| crystal | space group | case | measured | method | remark | result |
|---|---|---|---|---|---|---|
| layered perovskite Sr$_2$TiO$_4$ | - | biaxially strained by -1% in the (110) plane | unstrained Sr2TiO4 (I4/mmm): static permittivity 37 (ceramic, microwave frequency) | PBE | - | static dielectric constant 92 |
| intermetallic Ru$_5$Cu$_2$Al$_3$ | P2/m, #10 | - | - | PW91 | - | mean atomic volume 13 Å^3/atom |
| Cd$_3$P$_2$ (cadmium phosphide) | P$\bar{3}$m1, #164 | - | Cd3P2 (P42/nmc): formation enthalpy -27.4 kcal/mol, or -0.238 eV/atom (298 K) | PBEsol+D3(BJ) | doubtful: it includes the strain energy of another functional's geometry | formation enthalpy 0.1 eV per atom |
| IrCoSi$_2$ (iridium cobalt silicide) | Pmc2$_1$, #26 | - | - | PET-OMat-S (machine-learned potential) | - | G$_H$ 101.0 GPa; Young's modulus (Voigt–Reuss–Hill average) 259.7 GPa; Poisson's ratio (Voigt–Reuss–Hill average) 0.285; speed of sound (longitudinal, polycrystalline) 5.843 km/s; polycrystalline transverse sound velocity 3.203 km/s; Θ$_D$ (elastic) 452.7 K |
| alpha-PbO | P4/nmm | - | band gap 1.96 eV (α, direct) | HSE06@PBE | - | computed band-gap energy 2.0 eV |
| HfZrTi2Ge4Si4 | C222 | +0.75% uniaxial strain along [010] | - | LDA | - | electronic DOS in a window of about ±0.4 eV centered on the Fermi energy 0.374 states/eV per atom |
| TaWO4 | Pmn21 | - | - | LDA | doubtful: it includes the strain energy of another functional's geometry | formation enthalpy -2.8 eV per atom |
| BPS4 | I222 | +2.4% biaxial strain in the (001) plane | unstrained BPS4 (alloy, Ibam): band gap 3.3 eV (UV-vis-NIR spectroscopy) | r2SCAN+D3(BJ) | - | computed smallest direct gap 2.472 eV |
| Zr2Ti3N5 | C2/m | at 1.5 GPa | - | r2SCAN | - | largest Zr–ligand distance in the first coordination shell 2.292 Å; volume change -0.562 % |
| Co2PdGe | Fm-3m | - | - | r2SCAN | - | electronic DOS in a window of about ±0.2 eV centered on the Fermi energy 0.835 states/eV per atom; mean magnitude of the group velocity on the Fermi surface 3.388 10⁵ m/s; spin polarisation near the Fermi level -56.35 %; largest single-site spin moment (m$_{max}$) 1.562 μB |
| fluorite-type PtGa2 | Fm-3m | - | volume 17.21 Å³/atom (diffraction) | LDA | - | mean atomic volume 17 Å^3/atom |
| HfTi$_2$O$_6$ (hafnium titanium oxide) | C222, #21 | - | - | PBEsol | - | lowest zone-center optical phonon frequency (negative if imaginary) -37.94 1/cm |